| crystal | space group | functional | formation energy [eV/atom] | measured |
|---|---|---|---|---|
| bismuth thiophosphate | Ibca | vdW-DF3-opt2 | -0.3 | - |
| LuCo3B2 | P6/mmm | PBE+D3 | -0.6 | - |
| GaCl3 | C2/m | rev-vdW-DF2 | -1.2 | formation enthalpy = -525 kJ/mol (298 K, thermochemical tables) |
| KTP-type potassium titanyl arsenate | - | GGA-PBEsol | -2.2 | - |